{"compound": "Zn3Al2Se6", "space_group": "R3", "method": "EV93", "computed widest gap near the Fermi level [eV]": 2.412, "computed gap between filled and empty levels [eV]": 2.412}
{"compound": "LuBiO4", "space_group": "C2/c", "system": "N substituting for O (3-fold site), 1 in 16", "method": "LDA", "remark": "doubtful: the result may have an error that comes from the set-up or the analysis", "computed widest gap near the Fermi level [eV]": 0.249}
{"compound": "β-BiNbO4", "system": "In_Bi (7-fold site), 1 of 4 replaced", "method": "r2SCAN", "computed widest gap near the Fermi level [eV]": 3.014, "computed gap between filled and empty levels [eV]": 3.014, "experiment": "BiNbO4 (P-1): optical gap = 3.36 eV (at an unstated temperature, by diffuse reflectance, on a polycrystal)"}
{"compound": "CdHg5SeTe5", "space_group": "P1", "system": "neutral Se_Hg (site 4 of 5), periodic cell with 24 atoms", "method": "HISS", "computed widest gap near the Fermi level [eV]": 0.759, "computed gap between filled and empty levels [eV]": 0.759}
{"compound": "ZrS2", "space_group": "C2/m", "system": "Se_S (site 2 of 3), dopant: Se, 4.17%", "method": "HSE06", "computed widest gap near the Fermi level [eV]": 1.761, "computed gap between filled and empty levels [eV]": 1.761, "experiment": "undoped ZrS2 (1T octahedral layered, P-3m1): band gap = 1.68 eV"}
{"compound": "Cd3Hg5Se8", "space_group": "Pm", "system": "Zn_Cd (site 1 of 3), 1 of 6 replaced", "method": "HISS", "computed widest gap near the Fermi level [eV]": 0.792, "computed gap between filled and empty levels [eV]": 0.792}
{"compound": "Ga4PAs3", "space_group": "Pm", "method": "HSE06", "computed widest gap near the Fermi level [eV]": 1.723, "computed gap between filled and empty levels [eV]": 1.723, "experiment": "Ga4PAs3 (alloy, F-43m): band gap = 1.72 eV (film, photoluminescence)"}
{"compound": "SrSnO3", "space_group": "P2_1/m", "method": "DD-r²SCANH", "computed widest gap near the Fermi level [eV]": 5.540, "computed gap between filled and empty levels [eV]": 5.540, "experiment": "SrSnO3 (perovskite, Pnma): optical gap = 4.06 eV"}
{"compound": "Cs4Cl3Br", "space_group": "Cmmm", "method": "DD-r²SCANH", "computed widest gap near the Fermi level [eV]": 7.857, "computed gap between filled and empty levels [eV]": 7.857}
{"compound": "FrMnBr3", "space_group": "P6_3/mmc", "system": "S_Br, 1 of 18 replaced", "method": "r2SCAN", "remark": "not the ground state", "computed widest gap near the Fermi level [eV]": 1.440, "computed gap between filled and empty levels [eV]": 0.302}
{"compound": "Al6PAs5", "space_group": "P-4m2", "system": "neutral v_As (site 1 of 3), periodic cell with 48 atoms", "method": "RS-DDH", "remark": "doubtful", "computed widest gap near the Fermi level [eV]": 0.897, "net spin moment of the cell [μB]": 1}
{"compound": "InGa6Sb7", "space_group": "P1", "method": "r²SCANh", "computed widest gap near the Fermi level [eV]": 0.794, "computed gap between filled and empty levels [eV]": 0.794}